DFT results

chalcopyrite copper indium ditelluride
functional: r2SCAN+rVV10
longitudinal sound velocity: 3.66 km/s
shear sound velocity: 1.89 km/s
T_D: 201 K
expt.: longitudinal speed of sound 3.52 km/s (at room temperature, by ultrasonic pulse-echo, on a polycrystal), transverse speed of sound 1.853 km/s (polycrystal, 295 K, ultrasonic pulse-echo), Debye temperature 195 K (chalcopyrite)

RbTi2(PO4)3 [R-3c]
functional: B3LYP
calculated bandgap: 4.58 eV

Dy3Ga5O12 [Ia-3d]
functional: B3LYP
formation enthalpy: -2.77 eV atom⁻¹

NaFeO2 [Pna21]
functional: r²SCAN
a-axis length: 5.666 Å
cell parameter along the b axis: 7.049 Å
cell length c: 5.367 Å
expt.: a = 5.672, b = 7.136, c = 5.377 Å (diffraction, on the paper's own axes)

C14 LaOs2
functional: PBE+D3
a-axis length: 5.339 Å
cell length c: 9.175 Å
expt.: a = 5.419, c = 9.083 Å (MgZn2 type (C14))

rock-salt NaF [Fm-3m]
functional: r2SCANh
highest Γ phonon frequency (with NAC): 425 cm^-1
ω_LO(q → 0): 425 cm^-1
expt.: zone-centre LO phonon 414 cm⁻¹ (infrared reflectivity oscillator fit)

orthorhombic lithium gallium oxide [Pna2_1]
functional: r2SCAN+rVV10
G (polycrystalline average): 50.0 GPa
isotropic Young's modulus: 128 GPa
isotropic Poisson ratio ν: 0.283
C11: 183 GPa
C12: 76.7 GPa
C13: 59.9 GPa

indium(III) antimonide
functional: LAK
C33: 56.6 GPa
C44: 29.0 GPa
C66: 29.0 GPa
expt.: C44 30.2 GPa (cubic ZnS structure)

cubic trieuropium tetrasulfide [I-43d]
functional: LAK
atomic volume: 23.6 Å³ per atom
expt.: volume 20.52 Å³/atom (diffraction)

LBO (LBO)
functional: MS2
formation enthalpy: -2.47 eV atom⁻¹
expt.: formation enthalpy -1113.7 kcal/mol for Li2B6O10, or -2.683 eV/atom (polycrystal, 298 K, solution calorimetry)

orthorhombic Ba2GdInTe5 [Cmc2_1]
functional: BLYP
remark: in its own antiferromagnetic order
net magnetization: 0.00 μB/atom

triclinic BaPd(IO3)4 [P1], on the r2SCAN structure
functional: PBEsol-1/2
calculated minimum vertical gap between the valence and conduction bands: 2.13 eV
expt.: band gap 1.97 eV (UV-vis diffuse reflectance)

cubic perovskite potassium trifluoronickelate
functional: r2SCAN+U
local spin moment on Ni: 1.74 Bohr magnetons
expt.: ordered moment 2.2 μB (cubic, for Ni, 4.2 K)

sulvanite copper niobium sulfide
functional: r2SCAN+D3
atomic volume: 20.0 Å³ per atom
expt.: volume 20.80 Å³/atom (294 K, diffraction)

orthorhombic cesium lead tribromide, on the r2SCAN+rVV10 structure
functional: G0W0 from PBE
calculated minimum vertical gap between the valence and conduction bands: 3.44 eV

BaB6 [Pm-3m]
functional: HSEsol
formation enthalpy: -0.47 eV atom⁻¹
expt.: formation enthalpy -79.6 kcal/mol (298 K)